According to Stillinger-Weber (force field), ZnTe (P63mc) has a mean atomic volume of 28 Å3/atom. Experimentally, ZnTe (F-43m) has a volume of 28.08 Å³/atom (diffraction).

According to PBEsol, Na6PBi (No. 187) ((0001) plane strained biaxially by +1.5%) has a mean atomic volume of 27 Å3/atom.

According to PBE, a 2D form of HfTiS2Se2 (biaxial in-plane strain ε = +3%) has a nearest-neighbor distance averaged over all atoms of 2.532 angstrom, a vertical distance between the top and bottom atoms of 2.928 angstrom, a d_min(Hf–first shell) of 2.537 angstrom and a distance from Hf to its farthest first-shell neighbor of 2.707 angstrom.

At the MACE-MPA-0 (machine-learned potential) level, AlGaO3 (No. 148) shows a mean atomic volume of 9 Å3/atom.

According to PBEsol, CaMg2Sb2 (No. 164) ((10-10) plane strained biaxially by +2.4%) has a computed band gap Eg of 0.6 eV.

At the PBE level, Ba2CuO2Te (P4/mmm) shows a mean atomic volume of 23 Å3/atom.

At the optB88-vdW level, Mg2CdO3 (No. 71) ((001) plane strained biaxially by +3%) shows a computed band gap Eg of 1.5 eV.

At the B3LYP level, KLaTi2O6 (No. 225) shows a computed band gap Eg of 3.6 eV.

According to HSE03, anatase TiO2 (I41/amd) (at 12 GPa) has a computed band gap Eg of 3.2 eV. Experiment gives TiO2 (anatase, I41/amd) at ambient pressure a band gap of 3.2 eV (bulk value).

According to HSE06, ZnCd2S2Se (P3m1) has a computed lowest direct bandgap of 2.068 eV.

At the PBEsol level, ZrPtSi (No. 93) (uniaxial strain ∥ [100]: +0.5%) shows a mean atomic volume of 19 Å3/atom. In the lab, unstrained ZrPtSi (Pnma) shows a volume of 16.17 Å³/atom (295 K, diffraction).

According to PBE, In2GaSb3 (No. 156) has a lowest zone-centre optic mode frequency (negative when imaginary) of 31.00 1/cm.

At the PBE+D3(BJ) level, Re2Se3Te (No. 156) shows a mean atomic volume of 20 Å3/atom.

According to RPBE, hcp hafnium has a N(E) within ~0.2 eV of EF of 0.792 states/eV per atom.

According to PW91, PbBe2Ge2 (P4/nmm) (+4.5% uniaxial strain along [100], other dimensions held) (remark: doubtful: the k-mesh, or the interpolation on it, may be too coarse) has a N(E) within ~0.2 eV of EF of 0.214 states/eV per atom.

According to PBEsol, beta-diantimony tetroxide (No. 15) (uniaxial strain ∥ [100]: -1.5%) has a cell length a of 11.89 angstrom, a b-axis lattice constant of 4.890 angstrom, a c lattice constant of 5.419 angstrom, a theoretical density of 6.707 g cm⁻³, a nearest-neighbor distance averaged over all atoms of 2.002 angstrom and a d_min(Sb–first shell) of 1.989 angstrom. Experimentally, SbO2 (C2/c) has a = 12.061, b = 4.836, c = 5.383 Å (single crystal, single-crystal X-ray diffraction, on the paper's own axes). Experimentally, unstrained SbO2 (phase not stated) has a density of 6.64 g/cm³ (artificial, from specific gravity).